Compound  Space group  Case  Method  Remark  Result
corundum-type Mg4Ta2O9  -  Li_i defect  the study of a defect (r²SCAN, against HSE06's band edges, with one trapped carrier's self-interaction removed)  -  defect formation energy at mid-gap under the most favorable growth conditions -0.55 eV; interstitial formation energy at mid-gap (elemental reference) -1.77 eV
N1 Sb1 Ti3  Cmcm, No. 63  (130) facet  r²SCAN  -  specific surface energy 1.1 J/m²
copper iron selenide (CuFeSe2)  P-42m, No. 111  (001) facet  r²SCAN  -  specific surface energy 0.4 J/m²
Mg16 O40 Te1 W7  Fmm2, No. 42  -  r²SCANh  -  formation energy per atom -2.6 eV per atom
Ni1 Pt15 Si8  I-4m2, No. 119  -  r²SCAN  -  formation energy per atom -0.7 eV per atom
TlMo3Se3  P63/m  -  r²SCAN  -  net spin moment 0.0 μB per atom
gallium(III) telluride (Ga2Te3)  Cc, No. 9  Ni_Ga defect  the study of a defect (r²SCAN+rVV10, against HSE06's band edges)  -  defect formation energy at mid-gap under the most favorable growth conditions 0.63 eV; defect formation energy at mid-gap on the lowest-energy site under the most favorable growth conditions 0.62 eV
indium(I) bromide (InBr)  Cmcm, No. 63  -  r²SCAN+rVV10  -  elastic shear modulus 10 GPa; elastic modulus (E) 25 GPa
CuCd2GaTe4  Pmn21  -  HSE06  -  calculated band gap E_g 1.4 eV
Sn1 Te1 Th1  P4/nmm, No. 129  -  r²SCAN+rVV10  -  formation energy per atom -1.2 eV per atom
KLiF2  P4/nmm  -  DD-r²SCANH  -  lowest direct band-to-band transition energy minus band gap in DD-r2SCANH 0.24 eV
Ge2 Hf2 Zr1  P4/mbm, No. 127  -  r²SCAN  -  formation energy per atom -0.8 eV per atom
PbSb2O6-type CaSb2O6  P-31m  (10-11) surface  r²SCAN+rVV10  -  specific surface energy 1.2 J/m²
Bi2 Rh3 S2  C2/m, No. 12  -  r²SCAN  -  calculated density 9.34 g/cm^3; energy above the convex hull of competing phases 11 meV/atom; E_coh 4.25 eV per atom; electronic density of states at the Fermi level N(E_F) 0.30 per eV per atom
B1 Mn3 O5  Pbam, No. 55  -  r²SCAN+U  -  B_0 162 GPa
wurtzite-derived zinc silicon nitride  -  -  an optimally tuned hybrid (PBE-based, with a spin-orbit correction)  -  calculated E_g,dir − E_g,fund (OT hybrid functional) 0.30 eV
Ba3 F12 Sc2  P4/mbm, No. 127  -  r²SCAN  -  B_0 67 GPa
FeSi-type PdGa  -  (210) facet  r²SCAN  on (210), with the saddle 0.03 eV below the gas  r2SCAN H2S(g) dissociative chemisorption barrier 0.00 eV
Na3 Sb1 Se3  P213, No. 198  -  r²SCAN+rVV10  -  B_0 24 GPa
Cu3 Ni5  R-3m, No. 166  (0001) facet  the study of adsorption in HSE06+D4 (starting from r²SCAN's structures)  -  OH adsorption energy (HSE06+D4) -0.87 eV; Cl adsorption energy (HSE06+D4) -1.90 eV; E_ads(Cl) − E_ads(OH) (HSE06+D4) -1.03 eV
Be16 Se32 Sn1 Zn15  I-4, No. 82  -  B3LYP  -  calculated band gap E_g 2.3 eV
Ag2 Sn1 Te4 Zn1  I-4, No. 82  -  G₀W₀@r²SCAN (with r²SCAN's spin-orbit coupling added)  -  calculated direct QP gap (G₀W₀+SOC) 0.69 eV; calculated G0W0+SOC direct–fundamental gap difference 0.00 eV
Ca4Al2Si2O11  C2  -  an estimate of Ce³⁺'s light (r²SCAN+U ΔSCF and a learned potential's force constants)  -  predicted Stokes shift ΔS of the Ce³⁺ activator 0.50 eV; predicted full width at half maximum of each of the two Ce³⁺ emission sub-bands at 300 K 281 meV
Ga1 In1 Te3  Cc, No. 9  -  r²SCAN+rVV10  -  calculated density 5.62 g/cm^3; energy above the convex hull of competing phases 3 meV/atom; E_coh 3.04 eV per atom